Calculated properties

When TiN (space group Fm-3m) (on the lattice of HfN) is calculated with SevenNet-0 (machine-learned potential), the shear modulus (Hill average) is 62.69 GPa, the Young's modulus (Hill average) is 156.0 GPa, the elastic constant C11 is 162.8 GPa, the elastic constant C12 is 70.81 GPa, the elastic constant C44 is 77.17 GPa and the Poisson's ratio (Hill average) is 0.244. In the lab, unstrained TiN (cubic, Fm-3m) shows a shear modulus of 192 GPa, a Young's modulus of 370 GPa and a Poisson's ratio of 0.19. When wurtzite BN is calculated with r²SCAN, the shear modulus (Hill average) is 403.9 GPa, the Young's modulus (Hill average) is 901.3 GPa, the elastic constant C11 is 974.8 GPa, the elastic constant C12 is 134.2 GPa and the elastic constant C13 is 59.40 GPa. Experimentally, BN (cubic, F-43m) has a shear modulus of 409 GPa (isotropic average). Experimentally, BN (h-BN, P63/mmc) has a Young's modulus of 84 GPa (ceramic, 298 K). When triclinic LuAg2GaO4 (space group P-1, No. 2) (P-1 order) is calculated with MACE-MPA-0 (machine-learned potential), the shear modulus (Hill average) is 40.49 GPa, the Young's modulus (Hill average) is 109.4 GPa, the highest zone-centre vibration of the computed cell is 595.5 cm⁻¹ and the energy relative to the C2/m order is -8.626 meV/atom. When hexagonal GaAs (space group P63/mmc, No. 194) is calculated with GFN1-xTB (tight binding), the shear modulus (Hill average) is 15.73 GPa, the Young's modulus (Hill average) is 43.66 GPa, the energy relative to the zinc blende structure is 255.2 meV/atom, the Poisson's ratio (Hill average) is 0.388, the longitudinal speed of sound in a polycrystal is 3.767 km/s and the transverse speed of sound in a polycrystal is 1.611 km/s. Experiment gives GaAs (F-43m) a Young's modulus of 119 GPa (single crystal), a Poisson's ratio of 0.23, a longitudinal speed of sound of 5.24 km/s and a transverse speed of sound of 3.35 km/s (300 K). Experiment gives GaAs (phase not stated) a shear modulus of 46.6 GPa (isotropic average). When monoclinic Ge2CO6 (space group C2, No. 5) (on the lattice of Si2CO6) is calculated with GGA-PBEsol, the shear modulus (Hill average) is 35.60 GPa, the Young's modulus (Hill average) is 95.54 GPa, the Poisson's ratio (Hill average) is 0.342, the longitudinal speed of sound in a polycrystal is 5.721 km/s and the transverse speed of sound in a polycrystal is 2.804 km/s. We ran PET-OMat-S (machine-learned potential) on monoclinic Pt2PdNiGe4 (space group Pm, No. 6) and found that its shear modulus (Hill average) is 45.30 GPa, its Young's modulus (Hill average) is 121.8 GPa, its Poisson's ratio (Hill average) is 0.344, its longitudinal speed of sound in a polycrystal is 4.181 km/s, its transverse speed of sound in a polycrystal is 2.037 km/s and its elastic Debye temperature is 269.9 K. We ran SevenNet-0 (machine-learned potential) on tetragonal HfSnSiGeO8 (space group I-4m2, No. 119) and found that its shear modulus (Hill average) is 83.27 GPa, its Young's modulus (Hill average) is 218.6 GPa, its elastic constant C11 is 335.9 GPa, its elastic constant C12 is 69.80 GPa, its elastic constant C13 is 134.3 GPa and its elastic constant C33 is 434.7 GPa. We ran PET-OMat-S (machine-learned potential) on TlFeO3 (space group R-3c) and found that its shear modulus (Hill average) is 54.23 GPa, its Young's modulus (Hill average) is 143.9 GPa, its highest zone-centre vibration of the computed cell is 601.6 cm⁻¹, its Poisson's ratio (Hill average) is 0.327, its longitudinal speed of sound in a polycrystal is 4.988 km/s and its transverse speed of sound in a polycrystal is 2.531 km/s. We ran WC on tetragonal SrSe2 (space group I4/mcm, No. 140) and found that its shear modulus (Hill average) is 25.97 GPa, its Young's modulus (Hill average) is 65.92 GPa, its elastic constant C11 is 75.79 GPa, its elastic constant C12 is 53.36 GPa and its elastic constant C13 is 24.89 GPa. We ran vdW-DF-cx on cubic GaN and found that its shear modulus (Hill average) is 105.0 GPa, its Young's modulus (Hill average) is 265.1 GPa, its elastic constant C11 is 267.1 GPa, its elastic constant C12 is 145.6 GPa and its elastic constant C44 is 151.4 GPa. When it is measured, the C11 is 285 GPa (4.7 K, picosecond acoustics). When GaN (F-43m) is measured, the Young's modulus is 293 GPa (film, Berkovich nanoindentation), the C12 is 149 GPa (film, 515 nm, 295 K, surface Brillouin scattering) and the C44 is 157.7 GPa (film, 515 nm, 295 K, surface Brillouin scattering). When GaN (P63mc) is measured, the shear modulus is 120 GPa (isotropic average). When tetragonal Hf4CN2 (space group I-4m2, No. 119) is calculated with PET-OMat-S (machine-learned potential), the shear modulus (Hill average) is 132.1 GPa, the Young's modulus (Hill average) is 329.9 GPa, the elastic constant C11 is 415.5 GPa, the elastic constant C12 is 125.6 GPa, the elastic constant C13 is 113.3 GPa and the elastic constant C33 is 430.6 GPa. When trigonal TiNbN2 (space group P3m1, No. 156) is calculated with MACE-MPA-0 (machine-learned potential), the shear modulus (Hill average) is 56.02 GPa, the Young's modulus (Hill average) is 155.1 GPa, the elastic constant C11 is 314.3 GPa, the elastic constant C12 is 201.0 GPa, the elastic constant C13 is 180.5 GPa and the elastic constant C33 is 273.6 GPa. We ran GFN1-xTB (tight binding) on tetragonal In3PAs2 (space group I-4m2, No. 119) and found that its shear modulus (Hill average) is 16.21 GPa, its Young's modulus (Hill average) is 44.43 GPa, its elastic constant C11 is 82.72 GPa, its elastic constant C12 is 39.10 GPa, its elastic constant C13 is 49.77 GPa and its elastic constant C33 is 72.85 GPa. We ran PET-OMAD-S (machine-learned potential) on orthorhombic TaWO4 (space group Cmmm, No. 65) and found that its shear modulus (Hill average) is 120.9 GPa, its Young's modulus (Hill average) is 316.6 GPa, its Poisson's ratio (Hill average) is 0.309, its longitudinal speed of sound in a polycrystal is 6.462 km/s, its transverse speed of sound in a polycrystal is 3.396 km/s and its elastic Debye temperature is 503.5 K. We ran r²SCAN on cubic Cs2IBr (space group Fm-3m, No. 225) and found that its shear modulus (Hill average) is 6.62 GPa, its Young's modulus (Hill average) is 17.06 GPa, its elastic constant C11 is 26.29 GPa, its elastic constant C12 is 6.99 GPa and its elastic constant C44 is 5.12 GPa. We ran LDA on tetragonal YSc2GaN4 (space group P4/mmm, No. 123) (on the lattice of YSc2InN4) and found that its shear modulus (Hill average) is 115.6 GPa, its Young's modulus (Hill average) is 277.1 GPa, its elastic constant C11 is 337.1 GPa, its elastic constant C12 is 41.52 GPa and its elastic constant C13 is 96.93 GPa.